DFT results

At the an optimally tuned hybrid with spin-orbit coupling level, SnSbTe2Cl in R3m shows a calculated bandgap energy of 0.66 eV.

At the r2SCAN meta-GGA level, rock-salt ScS in Fm-3m shows a formation enthalpy of -2.11 eV/atom. When ScS (Fm-3m) is measured, the formation enthalpy is -413 kJ/mol (powder, 298 K, mass-loss Knudsen effusion).

According to linear response in PBEsol, cubic Cu₂ZrGa in Fm3̄m has a λep of 0.48.

At the r2SCAN meta-GGA level, rhombohedral BaIn₆ in R3̄m shows a calculated bandgap energy of 0.00 eV.